Al₅Ge in Cmmm, orthorhombic was studied in r²SCAN, where its lattice parameter a equals 4.099 Å, its b equals 12.17 Å, its c-axis lattice parameter equals 3.913 Å, its D_calc equals 3.531 g/cm³ and its avg. NN distance rNN equals 2.793 Å.
magnesium boron nitride (Mg₃BN₃) in P4/mmm, tetragonal (under 4 GPa pressure) was studied in r²SCAN, where its lattice parameter a equals 3.046 Å, its c-axis lattice parameter equals 7.775 Å, its D_calc equals 2.895 g/cm³, its avg. NN distance rNN equals 1.738 Å, its distance from magnesium to the closest atom in its first coordination shell equals 2.000 Å and its longest Mg bond length in the first coordination shell equals 2.223 Å. Measurements on Mg3BN3 (hexagonal, Mg3BN3(I), low-pressure phase, P63/mmc) find a density of 2.4 g/cm³ (calculated from lattice parameters).
Ag₂AlGaS₄ in I-4, tetragonal was studied in r²SCAN, where its lattice parameter a equals 5.738 Å, its c-axis lattice parameter equals 10.36 Å, its D_calc equals 4.290 g/cm³ and its avg. NN distance rNN equals 2.336 Å.
Within r²SCAN, BaIr2Cu in R3m is found to have a lattice parameter a of 4.360 Å, a c-axis lattice parameter of 16.57 Å, a D_calc of 10.69 g/cm³, an avg. NN distance rNN of 2.660 Å, a distance from iridium to the closest atom in its first coordination shell of 2.522 Å and a longest Ir bond length in the first coordination shell of 2.586 Å.
Within r2SCAN+D3(BJ), BrCl₂NbO in C2/m, monoclinic (under 8 GPa pressure) is found to have a lattice parameter a of 11.62 Å, a b of 3.736 Å, a c-axis lattice parameter of 10.20 Å, a D_calc of 4.449 g/cm³, an avg. NN distance rNN of 2.187 Å and a distance from oxygen to the closest atom in its first coordination shell of 1.889 Å.
Within HSE06+D3, sulfur (S) in C222₁, orthorhombic (-1.5% equibiaxial strain in (001)) is found to have a lattice parameter a of 5.341 Å, a b of 8.382 Å, a c-axis lattice parameter of 4.877 Å, a D_calc of 1.950 g/cm³, an avg. NN distance rNN of 2.003 Å and a distance from sulfur to the closest atom in its first coordination shell of 2.003 Å. Experiment gives unstrained S (S8 molecular solid, Fddd) a density of 2.07 g/cm³ (298 K).
RuPdO4 in Cmmm was studied in r²SCAN, where its lattice parameter a equals 6.333 Å, its b equals 6.381 Å, its c-axis lattice parameter equals 3.152 Å, its D_calc equals 7.080 g/cm³, its avg. NN distance rNN equals 1.931 Å and its average distance between Pd and its 6 nearest neighbours equals 2.019 Å.
Within HSE06, perovskite bismuth indate in Pna2₁, orthorhombic is found to have a lattice parameter a of 5.939 Å, a b of 5.609 Å, a c-axis lattice parameter of 8.510 Å, a D_calc of 8.711 g/cm³, an avg. NN distance rNN of 2.143 Å and a distance from bismuth to the closest atom in its first coordination shell of 2.152 Å. Experiment gives BiInO3 (Pna21) a = 5.955, b = 5.602, c = 8.386 Å (diffraction, on the paper's own axes).
Within HSE06, GaIn₅P₄Sb₂ in C222, orthorhombic (+0.5% uniaxial deformation along [010]) is found to have a lattice parameter a of 6.027 Å, a b of 18.22 Å, a c-axis lattice parameter of 6.027 Å, a D_calc of 5.075 g/cm³, an avg. NN distance rNN of 2.550 Å and a distance from indium to the closest atom in its first coordination shell of 2.575 Å.
EuGe2-type barium disilicide (+0.75% equibiaxial strain in (0001)) was studied in r²SCAN, where its lattice parameter a equals 4.087 Å, its c-axis lattice parameter equals 5.349 Å, its D_calc equals 4.153 g/cm³, its avg. NN distance rNN equals 2.743 Å, its distance from barium to the closest atom in its first coordination shell equals 3.320 Å and its longest Ba bond length in the first coordination shell equals 3.320 Å. Experimentally, BaSi2 (high-pressure form, EuGe2 type, P-3m1) has a density of 4.26 g/cm³. Experimentally, unstrained BaSi2 (P-3m1) has a = 4.061, c = 5.293 Å (polycrystal, powder XRD).
As₂Ga₅N₃ in R3m, rhombohedral (under 5 GPa pressure) was studied in r²SCAN, where its lattice parameter a equals 3.447 Å, its c-axis lattice parameter equals 43.29 Å, its D_calc equals 6.044 g/cm³, its avg. NN distance rNN equals 2.049 Å, its distance from gallium to the closest atom in its first coordination shell equals 1.914 Å and its longest Ga bond length in the first coordination shell equals 2.348 Å.
LiVF6 in C2/m (-2.4% uniaxial strain along [001]) was studied in r²SCAN, where its lattice parameter a equals 8.870 Å, its b equals 5.387 Å, its c-axis lattice parameter equals 5.036 Å, its D_calc equals 2.879 g/cm³, its avg. NN distance rNN equals 1.805 Å and its distance from vanadium to the closest atom in its first coordination shell equals 1.778 Å.
Within r²SCAN, ScInAlN3 in P3m1 (-1% biaxial strain in the (0001) plane) is found to have a lattice parameter a of 3.098 Å, a c-axis lattice parameter of 7.677 Å, a D_calc of 5.954 g/cm³, an avg. NN distance rNN of 2.165 Å, a distance from indium to the closest atom in its first coordination shell of 2.268 Å and a longest In bond length in the first coordination shell of 2.301 Å.
cupric oxide (CuO) in P4₂/mmc, tetragonal (+1.2% uniaxial deformation along [001]) was studied in r²SCAN, where its lattice parameter a equals 2.878 Å, its c-axis lattice parameter equals 5.187 Å, its D_calc equals 6.147 g/cm³, its avg. NN distance rNN equals 1.937 Å, its distance from oxygen to the closest atom in its first coordination shell equals 1.937 Å and its longest O bond length in the first coordination shell equals 1.937 Å. When unstrained CuO (C2/c) is measured, the density is 6.4 g/cm³ (293 to 298 K).
Within r²SCAN, ordered Sn₀.₂₅Si₀.₇₅ in P3m1, trigonal (+1.5% equibiaxial strain in (0001)) is found to have a lattice parameter a of 4.086 Å, a c-axis lattice parameter of 6.658 Å, a D_calc of 3.502 g/cm³, an avg. NN distance rNN of 2.437 Å, a distance from tin to the closest atom in its first coordination shell of 2.548 Å and a longest Sn bond length in the first coordination shell of 2.612 Å.
Within HSE06, ZnIn2GeN4 in I-42m is found to have a lattice parameter a of 4.774 Å, a c-axis lattice parameter of 9.364 Å, a D_calc of 6.592 g/cm³ and an avg. NN distance rNN of 1.967 Å.